{"formula": "YGe2Si", "sg": "Cmcm", "case": "(170) surface", "xc": "r2SCAN+rVV10", "surface energy per unit area [J m-2]": 1.20}
{"formula": "SiS", "sg": "Pnma", "xc": "hybrid DFT (HSE06)", "calculated band-gap energy [eV]": 0.77}
{"formula": "ErSi", "sg": "Pnma", "xc": "r2SCAN+rVV10", "atomic volume [Å³/atom]": 20.6, "observed": "ErSi (Cmcm): volume = 20.49 Å³/atom (diffraction)"}
{"formula": "AlVO4", "sg": "P-1", "case": "element: V", "xc": "r2SCAN+U, harmonic", "RMS displacement of V along one axis at 298 K (r2SCAN+U) [Å]": 0.062}